DFT results

Crystal & Space group & System & Method & Remark & Result & measured \\
\hline
CuSnO$_{2}$ (copper tin oxide) & P4mm, tetragonal & +4.5% uniaxial strain along [001], other dimensions held & PBE+D3(BJ) & - & average nearest-neighbor distance 2.036 Å; shortest bond length from Cu to its first coordination sphere 1.962 Å; longest Cu–neighbour distance in the first coordination sphere 1.962 Å & - \\
MgCdZnO$_{3}$ (magnesium cadmium zinc oxide) & P3m1, trigonal & +1.5% uniaxial strain along [1-100] & GW (G₀W₀@PBE) & - & theoretical E$_{g}$ 2.08 eV & - \\
HfZrS4 & Pc & - & MACE-MPA-0+D3(BJ) (machine-learned potential) & - & V/N 19.2 Å³/atom & - \\
AlBP$_{2}$ & P$\bar{6}$m2, hexagonal & - & vdW-DF-C09 & doubtful: it relaxed to a cell whose proportions differ from the given one's by over 8% & V/N 20.3 Å³/atom & - \\
TaW3C2N2 & Pmm2 & +2% biaxial strain in the (001) plane & PBEsol & - & lattice parameter a 2.965 Å; unit-cell edge length b 5.776 Å; unit-cell edge length c 4.972 Å; ρ$_{calc}$ 15.30 g/cm³; average nearest-neighbor distance 2.194 Å; shortest bond length from N to its first coordination sphere 2.183 Å & - \\
AlAsO$_{4}$ & I$\bar{4}$, tetragonal & - & PBE & - & V/N 17.0 Å³/atom & AlAsO4 (P3121): volume 13.61 Å³/atom (173 K, diffraction) \\
thiospinel CuV$_{2}$S$_{4}$ & - & at 4.5 GPa & vdW-DF-cx & - & DOS within ~0.4 eV of E$_{F}$ 0.767 states/eV per atom; maximum local spin moment 0.000 μ_B & - \\
14H-SiC & - & +1.5% biaxial strain in the (10-10) plane, other dimensions held & PBE0@PBE & - & theoretical E$_{g}$ 3.24 eV & unstrained SiC (2H, P63mc): band gap 3.2 eV \\